Calculated properties

When Ag1 F2 H1 (R-3m) is calculated with PBE, the average high-frequency dielectric constant is 2.437.
When MgAg2SiS4 (P1) is calculated with PBEsol, the conduction-band effective mass is 0.22 m0.
When Ge1 Sn1 Te2 (Pm) (+3% biaxial strain in the (001) plane) is calculated with PBE, the maximum distance from Ge to its first-shell neighbors is 2.898 angstrom and the lattice strain Δd/d0 of the (001) planes is -0.322 %.
When gallium aluminum arsenide (GaAl2As3) (P3m1) (-2% biaxial strain in the (11-20) plane) is calculated with PET-OMAD-S (machine-learned potential), the V/N is 22 Å³/atom.
When calcium indium manganese oxide (Ca3InMnO6) (C2/c) is calculated with PBE+U, the ΔEf is -2.7 eV/atom.
When Fe (Fm-3m) is calculated with PBEsol (remark: doubtful), the compression modulus is 316 GPa. Measurements on Fe (Im-3m) find a bulk modulus of 168.3 GPa (300 K).
We ran PET-OMat-S (machine-learned potential) on Co1 Ni2 Ru1 Si4 Zr2 (C222) and found that its lowest Γ-point phonon frequency excluding acoustic modes (imaginary reported as negative) is 108.8 1/cm.
We ran PBEsol on intermetallic W2Rh3Co3 (Amm2) and found that its unit cell dimension a is 4.210 angstrom, its b lattice parameter is 5.295 angstrom, its c is 9.087 angstrom, its density is 13.99 g/cm³ and its nearest-neighbor distance averaged over all atoms is 2.553 angstrom.
When titanium nitride (TiN) (Fm-3m) (on the lattice of HfN) is calculated with r2SCAN, the DOS within ~0.2 eV of EF is 0.542 states/eV per atom and the Fermi velocity averaged over the Fermi surface is 5.855 10⁵ m/s.
When Pb1 Se1 Te1 Zn1 (R3m) is calculated with PBEsol (remark: without LO-TO splitting), the highest optical phonon frequency at Γ is 148 1/cm.
When YAlN2 (P3m1) is calculated with r2SCAN, the computed Eg^dir is 2.881 eV.
We ran PBEsol on Ba1 Mn1 O6 Sr1 W1 (F-43m) (at 8 GPa) (remark: doubtful: the k-mesh, or the interpolation on it, may be too coarse) and found that its highest spin magnetic moment among all atomic sites is 2.937 μ_B.
We ran rev-vdW-DF2 on Ge1 O2 Zn1 (C2/m) (at 1.5 GPa) and found that its V/N is 12 Å³/atom.
When cerium yttrium cobalt silicide (CeYCo4Si4) (C2/m) is calculated with PBE (remark: doubtful), the DOS within ~0.2 eV of EF is 0.778 states/eV per atom.
When Cs3NbO8 (I-42m) (on the lattice of Rb3NbO8) is calculated with r2SCAN, the computed Eg^dir is 3.671 eV.
When yttrium chromium iron oxide (Y2CrFeO6) (P21/c) is calculated with PBE+U, the V/N is 11 Å³/atom.
We ran PBE+U on nickel tin niobium oxide (NiSnNb2O8) (C2/m) (+1% biaxial strain in the (001) plane) and found that its conduction-band effective mass is 1.70 m0.
We ran PET-MAD-S 1.6 (machine-learned potential) on B1 Ga1 O2 S1 (Ima2) (+3.6% shear strain between [010] and [001]) and found that its strain-induced change in total energy is 1.408 meV per atom and its tangential stress is 0.911 GPa.
When NaSi2N3 (Cmc21) (+1.12% shear strain between [100] and [001]) is calculated with r2SCAN, the computed Eg^dir is 4.888 eV.
We ran PBEsol on rubidium cadmium phosphide (RbCd4P3) (R-3m) (on the lattice of KCd4P3) and found that its lowest Γ-point phonon frequency excluding acoustic modes (imaginary reported as negative) is 39.92 1/cm.
When potassium magnesium arsenide (KMgAs) (P4/nmm) (on the lattice of KMgSb) is calculated with r2SCAN, the computed Eg^dir is 1.181 eV.
When beta-NaFeO2-type MgSiN2 (+1% biaxial strain in the (010) plane, other dimensions held) is calculated with PBE, the harmonic mean of the directional hole effective masses is 1.458 m0, the strain-induced change in total energy is 2.432 meV per atom and the half-trace of the in-plane stress tensor (compression negative) is 3.720 GPa.
We ran SevenNet-0 (machine-learned potential) on cadmium zinc fluoride (CdZnF4) (Cmmm) and found that its V/N is 14 Å³/atom.
When Au1 In1 S1 Te1 (R3m) is calculated with PBE+D3(BJ), the V/N is 28 Å³/atom.
We ran PET-OMat-S (machine-learned potential) on lanthanum platinum silicide (La2PtSi6) (Amm2) (-1.6% biaxial strain in the (001) plane) and found that its V/N is 20 Å³/atom.
When YGaAl2N4 (C2/m) is calculated with PET-OMAD-S (machine-learned potential), the V/N is 10 Å³/atom.
When β-Zn2V2O7 (C2/m) is calculated with PBEsol, the conduction-band effective mass is 1.34 m0.
We ran PBE+U on Ca2VOsO6 (P21/c) and found that its ΔEf is -2.6 eV/atom.
When Sc1 Se1 Te1 Tl1 (R3m) is calculated with MACE-MPA-0 (machine-learned potential), the G_VRH is 20.28 GPa, the isotropic Young's modulus in the Voigt–Reuss–Hill (VRH) scheme is 50.67 GPa, the stiffness matrix element C11 is 63.01 GPa, the stiffness matrix element C12 is 15.16 GPa, the stiffness matrix element C13 is 21.63 GPa and the stiffness matrix element C33 is 60.70 GPa.
We ran MACE-MPA-0 (machine-learned potential) on NaSbO3 (Cmcm) and found that its energy relative to the Pnma phase is 9.20 meV per atom.
When As1 Si1 V6 (Pm-3) (-1% uniaxial strain along [001]) is calculated with PBE, the DOS within ~0.2 eV of EF is 1.050 states/eV per atom, the strain-induced change in total energy is 0.993 meV per atom and the stress along the uniaxial loading direction (positive for tension) is -2.588 GPa.
We ran MACE-MPA-0+D3(BJ) (machine-learned potential) on scandium aluminum oxide (ScAlO3) (R32) and found that its V/N is 10 Å³/atom. Experiment gives ScAlO3 (Pnma) a volume of 9.30 Å³/atom (293 K, diffraction).